cadmium germanium phosphide chalcopyrite, -1.5% uniaxial strain along [100]; DFT (r2SCAN); mean atomic volume: 22.4 Å^3/atom [experiment: unstrained CdGeP2 (I-42d): volume 22.15 Å³/atom (diffraction)]
PtPdSi2 in Pmn21, +2.4% uniaxial strain along [100]; revPBE; mean atomic volume: 15.6 Å^3/atom
GeSiCSn in #156; DFT-PBEsol; mean atomic volume: 17.4 Å^3/atom
WSnO4 in #123, +1.2% biaxial strain in the (110) plane; PET-OMAD-S (machine-learned potential); mean atomic volume: 10.7 Å^3/atom [experiment: unstrained WSnO4 (Pnna): volume 13.65 Å³/atom (diffraction)]
Nb2WMoS8 in Pmm2, -1% biaxial strain in the (010) plane; PBE+D3(BJ); mean atomic volume: 17.7 Å^3/atom
SnCdTeSe in Cm; DFT-PBE; mean atomic volume: 29.3 Å^3/atom
Ta5NbSb2 in #115; DFT-PBE; mean atomic volume: 18.6 Å^3/atom
HgTe (mercuric telluride) in #186; DFT-PBEsol; mean atomic volume: 34.6 Å^3/atom [experiment: HgTe (F-43m): volume 33.70 Å³/atom (diffraction)]
Zr3Ti2O10 in I4/mmm, at 3 GPa; DFT-PBE; mean atomic volume: 10.4 Å^3/atom
Ta3TiC4 in #47, +1.5% uniaxial strain along [010]; PET-MAD-S 1.6 (machine-learned potential); mean atomic volume: 11.0 Å^3/atom
HfNbGeO6 in #44; DFT-PBE; mean atomic volume: 10.5 Å^3/atom
Mo3ReS8 in #187, at 1.5 GPa; GFN1-xTB (tight binding) (remark: doubtful: it relaxed to a cell whose proportions differ from the given one's by over 8%); mean atomic volume: 17.3 Å^3/atom